Simulation summary

## Pb3CdTe4 (1 0 0) (C2/m), slab thickness = 21.9 Å
PBE results
calculated E_gap: 0.59 eV

## bcc W (1 1 1), slab thickness = 15.6 Å
AM05 results
E_vac − E_F: 4.16 eV
experiment: work function 4.49 eV (bcc, (111) face, mean of 11 values, field emission)

## Pt2GeSi (Pmn21), (100) surface, 7.3 Å film
LDA results
E_vac − E_F: 5.05 eV

## ordered Sc0.8Al0.2N (0 1 0) (Immm), slab thickness = 4.4 Å
PBEsol results
γ_surf: 1.21 J/m2

## ZrSiO4 (I41/amd), (110) surface, 9.4 Å film
RPBE results
ionisation energy: 7.52 eV

## ordered Sn0.75Ge0.25O2 (P2), Sb incorporated on the Sn sublattice (Sb_Sn) (site 2 of 3), substituted fraction x = 1/6
PBEsol results
remark: doubtful
energy of substitution: 1.36 eV

## GdCo3Ni2 (Cmmm)
MACE-MPA-0 (machine-learned potential) results
remark: not the ground state
G_H: 63.17 GPa
aggregate Young's modulus Y (VRH): 167.0 GPa
highest phonon frequency at q = 0 for the cell used in the calculation: 282.4 cm-1
Poisson's ratio from the Hill-averaged bulk and shear moduli: 0.322
aggregate compressional wave velocity V_P: 5.164 km s⁻¹
isotropic aggregate V_S: 2.647 km s⁻¹

## ordered W0.5Mo0.5O3 (P4cc), vanadium incorporated on the Mo sublattice, substituted fraction x = 1/4
r²SCAN results
remark: doubtful: the cells may differ in a second way, such as a distortion that only some of them made, so their differences needn't come from the stated change
calculated maximum gap around the Fermi energy: 0.282 eV

## LiZn (Fd-3m), (001) surface, 8.9 Å film
rSCAN results
remark: doubtful: it includes the strain energy of another functional's geometry
γ_surf: 0.88 J/m2

## CuCrSe2 (R3m), (11-20) surface, 3.7 Å film
r²SCAN results
DOS within ~0.2 eV of E_F: 0.448 states/eV per atom
DOS spin polarization near E_F: 100 %
maximum local spin moment: 3.298 μB

## B2CSe (R3m), 2D form, number of layers: 1
LAK results
remark: doubtful
ionisation energy: 3.96 eV

## hcp Au (P63/mmc), Cd substituting for Au, 1 in 36
PBEsol results
a-axis lattice constant: 2.880 angstrom
unit-cell parameter c: 4.829 angstrom
doped-site bond distance d_avg, averaged over the 12 nearest neighbours: 2.902 angstrom
ΔV/V (per-atom volumes): 0.153 %

## PtPdSi2 (0 1 0) (P2_1/m), slab thickness = 3.6 Å
PBEsol results
γ_surf: 1.46 J/m2

## tetragonal BaTiO3 (P4mm), neutral vacancy on the O sublattice (V_O) (next to 2 Ti), calculated in a cell of 30 atoms
rSCAN results
maximum local spin moment: 0.335 μB

## LiNbO3 (C2/m)
PBEsol results
a-axis lattice constant: 5.022 angstrom
lattice parameter b: 9.615 angstrom
unit-cell parameter c: 5.036 angstrom

## Co2NiSi6 (P-3m1), Zn incorporated on the Si sublattice (Zn_Si) (next to 4 Co), substituted fraction x = 1/24
PET-OMat-S (machine-learned potential) results
energy of substitution: 0.96 eV

## TaNb6C7 (R-3m)
r²SCAN results
DOS within ~0.4 eV of E_F: 0.352 states/eV per atom

## Al3SbP2 (Cc)
PBE results
E_f: -0.44 eV per atom

## CsCl-type RbCl (1 1 0), slab thickness = 16.5 Å
PBEsol+D3 results
ionisation energy: 5.12 eV

## RbTlTe (Pnma), neutral Tl-on-Rb antisite defect (Tl_Rb), 24-atom supercell, referenced to the pure elements
PBE results
energy of formation: 1.28 eV

## Cu3In2AlO6 (C2/m)
PBE results
shortest interatomic distance d_min: 1.860 angstrom

## Pt3Se4Te2 (P3m1), Hf incorporated on the Pt sublattice (Hf_Pt) (site 2 of 3), substituted fraction x = 1/12
PBE+D3(BJ) results
DOS within ~0.4 eV of E_F: 0.309 states/eV per atom

## theta-TaN (P-6m2)
PBEsol results
a-axis lattice constant: 2.926 angstrom
unit-cell parameter c: 2.873 angstrom
experiment: a = 2.94, c = 2.89 Å (single crystal, single-crystal XRD)

## tetragonal LaC2 (1 1 0) (I4/mmm), slab thickness = 14.0 Å
LDA results
γ_surf: 0.77 J/m2